First-principles data

MgAl<sub>2</sub>O<sub>4</sub> in R3m
functional: r2SCAN
volume: 9.4 Å^3/atom
lab value: MgAl2O4 (Fd-3m): volume = 9.42 Å³/atom (diffraction)

LaPdZn in Pnma, -2% uniaxial strain along [001]
functional: HSE12s
mean density of states in a window of roughly ±0.4 eV centred on E<sub>F</sub>: 0.565 states/eV per atom

LuPt<sub>5</sub>As in P4/mmm
functional: PET-OMat-S (machine-learned potential)
G<sub>VRH</sub>: 63.12 GPa
Young's modulus E in the Hill approximation: 169.4 GPa
elastic constant C<sub>11</sub>: 245.8 GPa
elastic constant C<sub>12</sub>: 149.3 GPa
elastic constant C<sub>13</sub>: 140.5 GPa
elastic constant C<sub>33</sub>: 253.8 GPa

In<sub>4</sub>SiS<sub>4</sub> in Cc, uniaxial [010] strain of +2%
functional: evGW0@r2SCAN
calculated min. direct gap: 1.096 eV

MgCd<sub>2</sub>Hg<sub>2</sub>Te<sub>5</sub> in R3m
functional: optB88-vdW
calculated energy band gap: 0.20 eV

Bi3NbO7 in C2221, +1.6% biaxial strain in the (010) plane
functional: HSE06
calculated min. direct gap: 3.193 eV

BaSrSb2O6 in Cm
functional: r2SCAN
average distance from the Sb site to its 6 nearest neighbors: 2.130 angstrom

Nb3VCo2Si4 in C2
functional: r2SCAN
Θ<sub>D</sub> (elastic): 609.9 K

Sn3Pb3S2Te4 in Pm
functional: N12
volume: 30.8 Å^3/atom

Hf3ZrS8 in R-3m, +2.4% uniaxial strain along [1-100]
functional: SevenNet-l3i5+D3(BJ) (machine-learned potential)
volume: 22.4 Å^3/atom

NaHSe in P2<sub>1</sub>/m
functional: PBE0
softest optical mode frequency at q = 0 (negative if unstable): 52.76 cm⁻¹

UPd5Al2 in I4/mmm
functional: HSE06
net magnetic moment μ: 0.26 μ_B/atom

ZrMnGe in I4/mmm, +2.25% axial strain along [001] at fixed cross-section
functional: PBEsol
mean nearest-neighbor separation: 2.584 angstrom
minimum first-shell coordination distance d<sub>min</sub> of Zr: 2.739 angstrom
longest Zr bond length in the first coordination shell: 3.005 angstrom

ScP in P63/mmc, started as NiAs type
functional: AM05
mean density of states in a window of roughly ±0.2 eV centred on E<sub>F</sub>: 0.177 states/eV per atom
average Fermi velocity: 5.073 10⁵ m/s

Pb4Mg2Se5Te in P-3m1
functional: PBEsol
remark: doubtful: the gap is so narrow that the bands may be inverted
m<sub>e</sub>*: 0.21 m_0

Mg3Sn2ZnO6 in P4mm, at 6 GPa
functional: r2SCAN
remark: doubtful
m<sub>e</sub>*: 0.64 m_0